orthorhombic GeNi, +1.6% [100] uniaxial strain by GGA-PBEsol => mean atomic volume 13 Å³ per atom [observed: unstrained GeNi (Pnma): volume = 13.40 Å³/atom (diffraction)]
PtNiGe2 [Pmc21], +2% uniaxial strain along [001] by GGA-PBE => a 3.577 angstrom, cell parameter along the b axis 6.033 angstrom, cell parameter along the c axis 5.695 angstrom, theoretical density 10.78 g cm⁻³, average nearest-neighbor distance 2.430 angstrom, shortest center-to-vertex distance in the Pt coordination polyhedron 2.474 angstrom